Within vdW-DF2, monoclinic CuV5 in P2/m is found to have an average volume per atom of 14 Å³ per atom.
orthorhombic NiCdF4 in Cmmm was studied in PET-OMat-S (machine-learned potential), where its average volume per atom equals 14 Å³ per atom.
Within PBEsol, Ba3SrCa4Bi4S2 in Amm2 is found to have an average volume per atom of 35 Å³ per atom.
Within vdW-DF2, monoclinic ordered SiSe0.5S0.5 in C2 is found to have an average volume per atom of 27 Å³ per atom.
Within PBEsol, monoclinic Sn2AgBa2 in C2/m is found to have an average volume per atom of 32 Å³ per atom.
Within r2SCAN, trigonal CuNiBa6 in P-31c is found to have an average volume per atom of 50 Å³ per atom.
monoclinic Ga3S4 in C2/m was studied in rev-vdW-DF2, where its average volume per atom equals 19 Å³ per atom.
Within r2SCAN, HfMn2Al4 in I4/mmm (remark: doubtful) is found to have an average volume per atom of 15 Å³ per atom.
AlB2-type TaB2 in P6/mmm was studied in PET-OMat-S (machine-learned potential), where its average volume per atom equals 9 Å³ per atom. Experiment gives it a volume of 8.90 Å³/atom (diffraction).
hexagonal CrHfAs in P-62m was studied in HSE06, where its average volume per atom equals 15 Å³ per atom.
Ta2Nb2Cr6CoNi in P2/m was studied in SevenNet-l3i5 (machine-learned potential), where its average volume per atom equals 14 Å³ per atom.
monoclinic Zn2CdRb2O4 in C2/m was studied in HSE06, where its average volume per atom equals 16 Å³ per atom.
Within PBEsol, orthorhombic ordered Ta1.5Nb0.5Ga in Amm2 is found to have an average volume per atom of 17 Å³ per atom.
Within PBEsol, monoclinic ordered Al0.25Ga0.75SbO4 in C2 is found to have an average volume per atom of 11 Å³ per atom.
AgInSTe in Cc was studied in PET-OMat-S+D3(BJ) (machine-learned potential), where its average volume per atom equals 28 Å³ per atom.
monoclinic NaO in C2/m was studied in SevenNet-0+D3(BJ) (machine-learned potential), where its average volume per atom equals 14 Å³ per atom. As measured, NaO (P-62m) has a volume of 12.40 Å³/atom (diffraction).
Within HSE06, monoclinic InCdIrSr2 in Cm is found to have an average volume per atom of 29 Å³ per atom.
Hf5AlPb2 in I4/mcm was studied in PET-MAD-S 1.6 (machine-learned potential), where its average volume per atom equals 22 Å³ per atom.
Y7Ni2TeSe in Imm2 was studied in PET-OMat-S (machine-learned potential), where its average volume per atom equals 25 Å³ per atom.
Within PET-OMat-S (machine-learned potential), monoclinic TaVO4 in P21/c is found to have an average volume per atom of 12 Å³ per atom.
Within MACE-MPA-0 (machine-learned potential), cubic SrNaAs in F-43m is found to have an average volume per atom of 31 Å³ per atom. Measurements on SrNaAs (P-62m) find a volume of 27.04 Å³/atom (diffraction).
Within r2SCAN+rVV10, hexagonal Ga2Ni3Sc in P63/mmc is found to have an average volume per atom of 13 Å³ per atom.
KIrTe2 in C2/m was studied in PBEsol, where its average volume per atom equals 28 Å³ per atom.
Within r2SCAN, monoclinic Zr6B2CS3 in C2/m is found to have an average volume per atom of 16 Å³ per atom.
Within PET-OMat-S (machine-learned potential), tetragonal Fe4ScAs2 in P42/mnm is found to have an average volume per atom of 13 Å³ per atom.
Within PET-MAD-S 1.6 (machine-learned potential), monoclinic Y6CSe3S2 in C2/m is found to have an average volume per atom of 22 Å³ per atom.
Within HSE12s, MnIrCoSi in Imm2 is found to have an average volume per atom of 13 Å³ per atom.
Within PBEsol, monoclinic CrMo4V8 in C2/m is found to have an average volume per atom of 13 Å³ per atom.
Within PET-OMat-S (machine-learned potential), orthorhombic In2Co in Fddd is found to have an average volume per atom of 19 Å³ per atom. Measurements on In2Co (Fddd) find a volume of 18.46 Å³/atom (diffraction).
NaCl-type UAs was studied in SevenNet-0 (machine-learned potential), where its average volume per atom equals 24 Å³ per atom. Experiment gives UAs (Fm-3m) a volume of 23.96 Å³/atom (diffraction).
Within MACE-MPA-0+D3(BJ) (machine-learned potential), tetragonal MoCaO4 in P4/nbm is found to have an average volume per atom of 13 Å³ per atom. Experiment gives MoCaO4 (I41/a) a volume of 12.98 Å³/atom (diffraction).
Within HSE06, Rh5Si3 in Pbam is found to have an average volume per atom of 13 Å³ per atom.